Computed values

| formula | symmetry | case | method | remark | work function φ [eV] | measured |
|---|---|---|---|---|---|---|
| ZrSiS | P4/nmm | (100) surface, 8.8 Å film | PBE | - | 4.61 | - |
| B27 TiSi(001) | - | 14.9 Å slab | r2SCAN | - | 4.11 | - |
| NiSi(100) | Pmmn, orthorhombic | 7.4 Å slab | vdW-DF-C09 | - | 4.77 | NiSi (Pnma): work function 4.84 eV (approximate value) |
| CdAl5(001) | P2/m, monoclinic | 14.4 Å slab | WC | - | 4.05 | - |
| LaY(11-20) | R3m, rhombohedral | 5.5 Å slab | PBE | - | 2.81 | - |
| Hg2AsI | R3m | sheet, 2 layers | r²SCAN+D4 | doubtful | 3.61 | - |
| Si | - | thin film exposing the (001) face, thickness: approx. 10 Å | optB88-vdW | - | 4.47 | - |
| Nb(110) | Im-3m, cubic | 13.8 Å slab | LDA | - | 4.77 | work function 4.63 eV ((110) face) |
| Ag2Cu3Al5(010) | C2/m, monoclinic | 8.3 Å slab | revPBE+D3(BJ) | - | 4.53 | - |
| Nb2C | - | thin film exposing the (10-10) face, thickness: approx. 8 Å | rSCAN | - | 3.38 | - |
| TiSnSSe3 | Cm | sheet, 2 layers | LDA | - | 5.97 | - |
| α-Ta(110) | - | 9.4 Å slab | PBE | - | 4.76 | work function 4.76 eV (bcc, (110) face, mean of published values) |
| ordered HfSi0.5Sn0.5(010) | P2_1/m, monoclinic | 5.9 Å slab | PBE | - | 4.04 | - |
| Ni3In2Sb2(001) | C2/m, monoclinic | 9.9 Å slab | LDA | - | 4.09 | - |
| TaNb2N3(010) | Cm, monoclinic | 5.9 Å slab | PBE | - | 4.19 | - |
| MnO | - | (001) film, about 11 Å thick, with Mg for the outermost Mn | PBEsol | - | 2.35 | - |
| ScTaGe4(110) | F222, orthorhombic | 4.4 Å slab | PBEsol | - | 3.95 | - |
| CoWP | Pnma | (010) surface, 7.5 Å film | r2SCAN | - | 4.83 | - |
| PdAu | - | (110) film, about 10 Å thick ({100} on the underlying cubic axes) | LDA | - | 5.75 | - |
| VSi2 | - | thin film exposing the (0001) face, thickness: approx. 11 Å | PBE | doubtful | 4.11 | - |
| Ti2CN(110) | P4/mmm, tetragonal | 8.5 Å slab | PBE | - | 3.46 | - |
| TaNbN2 | P-6m2 | (11-20) surface, 5.8 Å film | r2SCAN | - | 4.32 | - |
| C54 TiSi2(001) | - | 4.3 Å slab | PBEsol | - | 4.06 | TiSi2 (Fddd): work function 4 eV |
| TaPbSe2(11-20) | P-6m2, hexagonal | 6.8 Å slab | r²SCAN+rVV10 | - | 4.36 | - |